Computed values

With SOGGA, we obtain for orthorhombic ScBiO₃(1 0 0) (Pnma, no. 62) (11.7 Å film) an E_vac − E_CBM of 3.14 eV.

With DFT-HSE06, we obtain for the point defect Se_{Te} in rhombohedral BaLaTe₂ (R-3m, no. 166) (1 in 14) a substitution energy of -0.50 eV.

With DFT-HSE06, we obtain for the (11-20) surface of Pb2SeTe (R3m) (4.3 Å film) an ionization potential (IP) of 5.12 eV.

Calculations on the (100) surface of Mg2ZnN2 (C2/m) (18.5 Å film) with BEEF-vdW yield a calculated band gap of 0.76 eV.

Calculations on the point defect Li_{Si} (site 2 of 3) in orthorhombic Nb₅Si₃ (Fmmm, no. 69) (1 in 12) with DFT-HSE06 yield a near-Fermi-level density of states (DOS, window half-width ≈ 0.4 eV) of 0.262 states/eV per atom.

With MACE-MPA-0 (machine-learned potential), we obtain for a neutral Nb-on-K antisite (site 2 of 2) in K3TiNb2O9 (P-3m1) (30-atom cell, from the pure elements) a formation enthalpy of -1.85 eV.

Calculations on the point defect Cu_{Ni} in wolframite-type NiMoO₄ (P2/c, no. 13) (1 in 4) with r2SCAN+rVV10 (remark: not the ground state) yield a total magnetic moment per cell of 7 μ_B and a largest local spin magnetic moment μ_spin of 1.643 μ_B.

In experiments on undoped Cs4PbBr6 (R-3c), the optical gap is 3.6 eV (powder, 295 K, diffuse reflectance). Calculations on In substituting for Pb in zero-dimensional perovskite Cs4PbBr6 (R-3c) (1 in 4) with DFT-PBEsol yield a calculated largest spacing between adjacent energy levels near the Fermi level of 1.949 eV and a calculated gap between the highest occupied and lowest unoccupied levels of 0.251 eV.

With DFT-r2SCAN, we obtain for monoclinic V₂SnO₆ (Cm, no. 8) a largest local spin magnetic moment μ_spin of 0.905 μ_B.

Calculations on the neutral point defect V_{Ni} (next to 8 Ni and 4 Pd) in tetragonal WPdNi₆ (P4/mmm, no. 123) (32-atom cell) with DFT-r2SCAN yield a near-Fermi-level density of states (DOS, window half-width ≈ 0.4 eV) of 0.971 states/eV per atom, a near-EF spin polarization of -10.80 % and a largest local spin magnetic moment μ_spin of 0.976 μ_B.

With DFT-r2SCAN, we obtain for monoclinic La₂PtSi₂ (C2/m, no. 12) a near-Fermi-level density of states (DOS, window half-width ≈ 0.4 eV) of 0.569 states/eV per atom.

Calculations on orthorhombic MgZnTe₂ (Fdd2, no. 43) with DFT-PBEsol yield a hole effective mass (harmonic mean over directions) of 0.285 m_0.

Calculations on the point defect Pb_{Pt} in tetragonal BaPtN (P4₂/mmc, no. 131) (1 in 8) with WC yield a substitution energy of 3.05 eV.

With DFT-PBEsol, we obtain for the point defect As_{Ta} in tetragonal TaPd (P4/nmm, no. 129) (1 in 16) a substitution energy of 0.34 eV.

Calculations on F substituting for O in CuO (P42/mmc) (25% F) with DFT (LDA) yield a near-Fermi-level density of states (DOS, window half-width ≈ 0.4 eV) of 0.668 states/eV per atom.

With HISS, we obtain for monoclinic Tl₄Cr₂F₂I₅Cl (C2/m, no. 12) a net magnetic moment μ of 0.57 μB per atom.

Calculations on Ta₂GaC MAX phase with DFT-PBEsol yield a near-Fermi-level density of states (DOS, window half-width ≈ 0.4 eV) of 0.353 states/eV per atom.

Calculations on the neutral point defect Zrᵢ in monoclinic ZrTaSn₂Se₈ (P2/m, no. 10) (36-atom cell) with rev-vdW-DF2 yield a near-Fermi-level density of states (DOS, window half-width ≈ 0.4 eV) of 0.324 states/eV per atom.

With DD-r2SCANH, we obtain for the point defect Zn_{Cd} (site 2 of 2) in rhombohedral Cd₂AlBiO₆ (R3, no. 146) (1 in 8) a calculated gap between the highest occupied and lowest unoccupied levels of 2.853 eV.

With DFT-r2SCAN, we obtain for monoclinic Y₂Ag₂MgGa₂ (C2/m, no. 12) an isotropic aggregate VS of 2.241 km/s and a Debye temperature derived from elastic moduli of 269.6 K.

Calculations on the point defect Zr_{Ta} in tetragonal Ta₄WRu₃ (I4/mmm, no. 139) (1 in 16) with DFT-PBEsol yield a substitution energy of -0.46 eV.

With DFT-r2SCAN, we obtain for the point defect Ga_{Al} (site 4 of 4) in tetragonal Pt₃Ni₄Al₇ (P4/mmm, no. 123) (14.3% Ga) a near-Fermi-level density of states (DOS, window half-width ≈ 0.4 eV) of 0.398 states/eV per atom.

Calculations on trigonal La₆Ni₂In₂SbS₁₃ (P3, no. 143) with B1WC (remark: not the ground state) yield a largest local spin magnetic moment μ_spin of 1.401 μ_B.

With DFT-r2SCAN, we obtain for monoclinic Sc₂S₃(0 1 0) (C2/c, no. 15) (21.7 Å film) a surface energy per unit area of 0.52 J m-2.